Calculated properties

When the neutral boron interstitial (B_i) in NbO-type MoN (supercell of 24 atoms, under molybdenum-rich conditions) is calculated with PBEsol, the formation energy E_f is -0.2 eV. We ran DD-r²SCANH on As substituting for Zn (site 1 of 2) in Zn3Ta2O8 in C2/c (1 in 6) and found that its calculated energy separation between the highest filled and lowest empty states is 2.464 eV, its net magnetic moment of the simulation cell (spin only) is 1 μ_B and its largest single-site spin moment (m_max) is 0.409 μ_B. We ran HISS on the (10-10) surface of Cu5In in P-62m, no. 189 (slab thickness = 7.9 Å) and found that its density of states within about 0.2 eV of the Fermi energy is 0.279 states/eV per atom. When a substitutional strontium impurity at the neptunium site (SrNp) in H3Np in P-3m1, no. 164 (sublattice concentration 1/12) is calculated with optPBE-vdW, the density of states within about 0.4 eV of the Fermi energy is 0.801 states/eV per atom, the spin polarisation near the Fermi level is 10.42 %, the net magnetic moment of the simulation cell (spin only) is 4.419 μ_B and the largest single-site spin moment (m_max) is 3.610 μ_B. When a neutral vacant copper site (VCu) (next to 6 Cu and 6 Zn) in Cu7NiZn4 in P-1, no. 2 (vs. pure elements, 24 atoms/cell) is calculated with HSE06 (remark: doubtful: it includes the strain energy of another functional's geometry), the formation energy E_f is 0.7 eV. We ran HSE06 on Sn substituting for As (6-fold site) in BaAs2O6 in C2/c (1 in 8) (remark: doubtful: it includes the strain energy of another functional's geometry) and found that its energy of substitution is 1.7 eV. We ran WC on Rh substituting for In in PtIn2 in Fm-3m (1 in 16) (remark: doubtful) and found that its density of states within about 0.4 eV of the Fermi energy is 0.366 states/eV per atom. When the (1 0 0) surface of GeScTe in P4/nmm, no. 129 (slab thickness = 5.7 Å) is calculated with PBEsol, the E_surf is 1.2 J/m2. When the (1 0 0) surface of CrW8 in I4/mmm, no. 139 (slab thickness = 9.4 Å) is calculated with r2SCAN, the mean distance to the closest neighbouring atom is 2.599 Å, the vertical distance between the film's topmost and bottommost nuclei is 7.576 Å and the smallest interatomic separation is 2.514 Å. We ran r2SCAN on NiP2Zr2 in P63/mmc, no. 194 and found that its volume per atom is 16 Å^3/atom. We ran MACE-MPA-0 (machine-learned potential) on a substitutional arsenic impurity at the carbon site (AsC) in AlCOY in R-3m, no. 166 (sublattice concentration 1/8) and found that its energy of substitution is -0.7 eV. When NbS7SeSn3 in P3m1, no. 156 is calculated with vdW-DF-cx, the density of states within about 0.4 eV of the Fermi energy is 0.195 states/eV per atom. We ran PBEsol+DMFT on a neutral vacant selenium site (VSe) (site 1 of 2) in Mo3Se2Te6W in Cm, no. 8 (cell size N_atoms = 24) and found that its largest long-lived d-shell local moment in the paramagnetic state is 0.246 μ_B and its max. instantaneous d moment is 1.839 μ_B. When a substitutional tin impurity at the silicon site (SnSi) in HfNi4Si2 in P42/mnm, no. 136 (sublattice concentration 1/8) is calculated with PBEsol, the energy of substitution is 2.0 eV. We ran HSE06 on the (1 0 0) surface of I3K2Na in Immm, no. 71 (slab thickness = 4.8 Å) and found that its calculated min. direct gap is 4.753 eV. We ran r²SCAN+rVV10 on the (1 0 0) surface of Fe2MnNi3 in C2/m, no. 12 (slab thickness = 3.7 Å) and found that its density of states within about 0.2 eV of the Fermi energy is 0.673 states/eV per atom, its spin polarisation near the Fermi level is -55.39 % and its largest single-site spin moment (m_max) is 3.629 μ_B. When the (1 1 0) surface of MgPdRhSc in F-43m, no. 216 (slab thickness = 11.2 Å) is calculated with BLYP, the WF is 3.2 eV. Experimentally, undoped O3Y2 (cubic, Ia-3) has a band gap of 5.6 eV. We ran DD-PBE0 on a substitutional selenium impurity at the oxygen site (SeO) (6-fold site) in A-type O3Y2 (sublattice concentration 1/27) and found that its calculated largest energy gap near the Fermi level is 5.608 eV and its calculated energy separation between the highest filled and lowest empty states is 5.608 eV. When VC in P-6m2 is calculated with optB88-vdW, the density of states within about 0.4 eV of the Fermi energy is 0.773 states/eV per atom, the spin polarisation near the Fermi level is -1.50 % and the largest single-site spin moment (m_max) is 0.540 μ_B. When the (1 0 1) surface of In4RhSc5 in P4/mmm, no. 123 (slab thickness = 12.5 Å) is calculated with r2SCAN (remark: doubtful), the density of states within about 0.2 eV of the Fermi energy is 0.601 states/eV per atom, the spin polarisation near the Fermi level is 3.41 % and the largest single-site spin moment (m_max) is 0.573 μ_B. When a substitutional palladium impurity at the copper site (PdCu) in chalcopyrite BCuSe2 in I-42d, no. 122 (10% Pd-doped) is calculated with DD-RSH-CAM (remark: doubtful), the calculated largest energy gap near the Fermi level is 1.484 eV. When BiNaSr in P-62m, no. 189 is calculated with PBEsol, the G_Hill is 20.62 GPa, the E_VRH is 49.69 GPa, the elastic modulus C11 is 50.32 GPa, the elastic modulus C12 is 12.97 GPa and the elastic modulus C13 is 16.80 GPa. We ran HSE06 on Ge8SSe5Te2 in Pm, no. 6 and found that its calculated largest energy gap near the Fermi level is 1.242 eV and its calculated energy separation between the highest filled and lowest empty states is 1.242 eV. We ran PBEsol on a neutral Rh vacancy in ZrRhNiIn in F-43m (32-atom cell, from the pure elements) and found that its formation energy E_f is 1.2 eV. When KGaH2 in Cmcm is calculated with PBEsol, the conduction-band effective mass is 0.13 m_0. When a substitutional silicon impurity at the boron site (SiB) (site 3 of 5) in AlB5N6 in P3m1, no. 156 (5% Si-doped) is calculated with GW (G₀W₀@HSE06) (remark: doubtful), the calculated largest energy gap near the Fermi level is 1.542 eV. When the (0 1 0) surface of Co6FeMn5 in Cmmm, no. 65 (slab thickness = 17.9 Å) is calculated with r²SCAN+rVV10 (remark: doubtful: it includes the strain energy of another functional's geometry), the E_surf is 2.7 J/m2. We ran r²SCAN+D4 on B substituting for Si in orthorhombic Ba2SiO4 in Pnma (1 in 4) (remark: doubtful: it includes the strain energy of another functional's geometry) and found that its energy of substitution is 4.1 eV. We ran r2SCAN on the (110) surface of TaPt2 in I4/mmm (11.9 Å film) and found that its mean distance to the closest neighbouring atom is 2.689 Å, its vertical distance between the film's topmost and bottommost nuclei is 9.467 Å and its smallest interatomic separation is 2.675 Å. When ScCoIn5 in P4/mmm is calculated with LDA, the density of states within about 0.4 eV of the Fermi energy is 0.443 states/eV per atom. In the lab, NiO6Ta2 (P42/mnm) shows an ordered moment of 1.93 μB (tri-rutile, for Ni, 2 K, neutron powder diffraction). We ran HSE06 on trirutile-type NiO6Ta2 and found that its calculated largest energy gap near the Fermi level is 4.299 eV, its calculated energy separation between the highest filled and lowest empty states is 4.299 eV and its largest single-site spin moment (m_max) is 1.759 μ_B. We ran LDA on a neutral vacant copper site (VCu) in CrCuPt6 in Fm-3m, no. 225 (vs. pure elements, 32 atoms/cell) (remark: doubtful: it includes the strain energy of another functional's geometry) and found that its formation energy E_f is 1.8 eV.